DFT results

LDA predicts that ZnSO4·7H2O (P212121) has a polycrystalline shear modulus G of 14.3 GPa, an E_iso of 37.8 GPa, an isotropic Poisson ratio ν of 0.323, an elastic stiffness constant C11 of 50.7 GPa, an elastic stiffness constant C12 of 28.0 GPa and an elastic stiffness constant C13 of 28.7 GPa.
r²SCAN0 gives Ca10Ge16B6O51 (Pba2) a calculated direct band gap of 6.40 eV.
When TlBr (Pm-3m) is measured, the cohesive energy is 111.5 kcal/mol (experimental atomization energy per formula unit). AFQMC predicts that CsCl-type TlBr (Pm-3m) (on the r2SCAN+rVV10 structure) has a cohesive energy of 2.84 eV/atom.
In the lab, GaBO3 (R-3c) shows a = 4.571, c = 14.192 Å (single crystal, 293 K, single-crystal X-ray diffraction). optB86b-vdW predicts that calcite-type GaBO3 (R-3c) has a lattice constant a of 4.610 Å and a cell length c of 14.254 Å.
Experimentally, ScF3 (Pm-3m) has a = 4.01 Å (cubic, A-site-vacant perovskite). LDA gives ScF3 (Pm-3m) a lattice constant a of 3.973 Å.
Experimentally, KMgF3 (Pm-3m) has a volume of 12.67 Å³/atom (diffraction). revPBE predicts that cubic perovskite KMgF3 has a V/N of 14.0 Å^3/atom.
Experiment gives BaSi2O5 (Pnma) a static permittivity of 6.7 (polycrystal, 92% dense, Hakki-Coleman resonator). r2SCAN gives BaSi2O5 (Pnma) a static dielectric constant κ of 7.7.
r²SCAN+D4 predicts that Cr5Ge3 (I4/mcm) (remark: in its own antiferromagnetic order) has a total magnetic moment per atom of 0.00 μB per atom.